{"formula": "Y3Fe2Co6Ni", "sg": "R-3m", "xc": "MS-PBEl", "magnetic moment per atom [μB/atom]": 1.06}
{"formula": "ordered YCo2Si0.5Ge0.5", "sg": "Amm2", "case": "alternating spin-up and spin-down (010) planes", "xc": "r2SCAN", "magnetic moment per atom [μB/atom]": 0.00}
{"formula": "FePdSe4", "sg": "C2/m", "case": "parallel (FM) spin order", "xc": "rev-vdW-DF2+SOC", "magnetic moment per atom [μB/atom]": 0.20}
{"formula": "Cr3Pd7", "sg": "C2/m", "case": "ferromagnetic order", "xc": "LDA", "magnetic moment per atom [μB/atom]": 0.95}
{"formula": "TiMnFePt", "sg": "F-43m", "case": "biaxially strained by +1.5% in the (001) plane", "xc": "r2SCAN", "remark": "doubtful", "magnetic moment per atom [μB/atom]": 1.27}
{"formula": "CoIr3", "sg": "I4/mmm", "xc": "PBEsol", "magnetic moment per atom [μB/atom]": 0.31}
{"formula": "CuAu-type NiPt", "case": "+4.5% [001]/[100] shear strain", "measured": "unstrained Ni0.5Pt0.5 (alloy, Fm-3m): saturation moment per atom = 0.22 μB (average moment per atom)", "xc": "HSE06", "remark": "doubtful: the cells may be in different spin or electronic states, so their differences needn't come from the stated change", "magnetic moment per atom [μB/atom]": 0.78}
{"formula": "Rb2LiNiF6", "sg": "Fm-3m", "case": "alternating spin-up and spin-down (001) planes", "xc": "PBEsol", "magnetic moment per atom [μB/atom]": 0.00}